Simulation summary

L10 IrMn (P4/mmm, No. 123), uniaxial strain ε = +0.75% along [001] by SCAN => electronic DOS in a window of about ±0.4 eV centered on the Fermi energy 1.111 states/eV per atom, largest single-site spin moment (m_max) 3.284 μB
tetragonal B2Nb3 (P4/mbm, No. 127), lattice parameters set to V3B2 values by r²SCAN+D3(BJ)+SOC => electronic DOS in a window of about ±0.2 eV centered on the Fermi energy 0.218 states/eV per atom
tetragonal AsLa2O2SbZn2 (P4mm, No. 99), (001) plane strained biaxially by +1.6% by r2SCAN meta-GGA (remark: without LO-TO splitting) => highest optical phonon frequency at Γ 396 cm^-1
tetragonal CuPS3 (P42/mnm, No. 136), uniaxial strain ε = +3.6% along [001] by r²SCAN+D4 => calculated minimum direct energy gap 1.425 eV; vs experiment: unstrained CuPS3 (P42/mnm): band gap = 2.2 eV (298 K, UV-vis diffuse reflectance)
rhombohedral BiCa2IO6 (R3, No. 146) by LC-ωPBE => calculated band gap 7.89 eV
Ba2PdAuP2 (P-6m2), at 2 GPa by rev-vdW-DF2 => lowest zone-centre optic mode frequency (negative when imaginary) 67.16 cm^-1
tetragonal ordered Rb0.5K0.5LiSe (P4mm, No. 99) by PBEsol+D3(BJ)-ATM => enthalpy of formation -1.27 eV/atom
orthorhombic Br4Cl4Cs3Fr (Amm2, No. 38) by PET-MAD-S 1.6 (machine-learned potential) => B0 12 GPa
GaTe (R-3m), +1.5% uniaxial strain along [11-20] by TPSS (remark: doubtful: the gap is so narrow that the bands may be crossed or inverted) => calculated band gap 0.14 eV; vs experiment: unstrained GaTe (C2/m): band gap = 1.66 eV (298 K)
Sc3B4 (Immm) by PET-OMAD-S (machine-learned potential) => lowest zone-centre optic mode frequency (negative when imaginary) 183.3 cm^-1
tetragonal Ag2I4Te (I4/m, No. 87) by r²SCAN+D3(BJ)-ATM => CBM effective mass 0.73 m_e
monoclinic Sb2Sn2Te5 (Cm, No. 8) by HSE06 hybrid DFT => mean atomic volume 33.7 Å³/atom
cubic AlCuTiZn (F-43m, No. 216), lattice parameters set to TiPdZnAl values by OFR2 => electronic DOS in a window of about ±0.2 eV centered on the Fermi energy 0.507 states/eV per atom, average Fermi velocity 3.525 10⁵ m/s
orthorhombic AuBr2Cs2IRb2 (Cmmm, No. 65) by evGW@r²SCAN => calculated band gap 6.25 eV
tetragonal La2N2Zn (I4/mmm, No. 139) by PET-MAD-S 1.6 (machine-learned potential) => B0 108 GPa
tetragonal BiSe4Ta (I41/a, No. 88) by GGA-PBEsol (remark: doubtful: the cell is unstable against strain in DFT) => elastic tensor component C11 85.01 GPa, elastic tensor component C12 52.05 GPa, elastic tensor component C13 42.57 GPa, elastic tensor component C33 60.93 GPa, elastic tensor component C44 -0.44 GPa
rhombohedral BaMgTe2 (R-3m, No. 166) by DFT-LDA => B0 43 GPa
orthorhombic ordered Ti0.5Hf0.5WN2 (Pmm2, No. 25) by GGA-PBEsol => lowest zone-centre optic mode frequency (negative when imaginary) 105.0 cm^-1
Cs2PoI6 (I4/m) by TASK => calculated minimum direct energy gap 2.675 eV
rhombohedral InS2Sc (R-3m, No. 166) by HSE03 => calculated band gap 0.68 eV
r-BS (R-3m, No. 166) by rev-vdW-DF2 => lowest zone-centre optic mode frequency (negative when imaginary) 203.4 cm^-1, mean phonon thermal conductivity κph at a temperature of 300 K 134.8 W m-1 K-1, κL (⊥ c, 300 K) 199.2 W m-1 K-1, c-axis lattice thermal conductivity at 300 K 6.077 W m-1 K-1, lattice thermal conductivity (κxx + κyy + κzz)/3 at 300 K with one isotope per element 149.4 W m-1 K-1
rhombohedral Ga3Hf2W (R-3m, No. 166) by HSE06 hybrid DFT (remark: without LO-TO splitting) => highest optical phonon frequency at Γ 323 cm^-1
tetragonal ordered Sn0.2Si0.8 (I-4m2, No. 119), lattice parameters set to GeSi4 values by r2SCAN meta-GGA => mean nearest-neighbour (NN) spacing 2.342 Å, average of the 4 shortest interatomic distances from the Sn site 2.477 Å
tetragonal CsH2NaPd (I4mm, No. 107), +1.5% biaxial strain in (001), no Poisson relaxation by HSE12s => calculated band gap 0.80 eV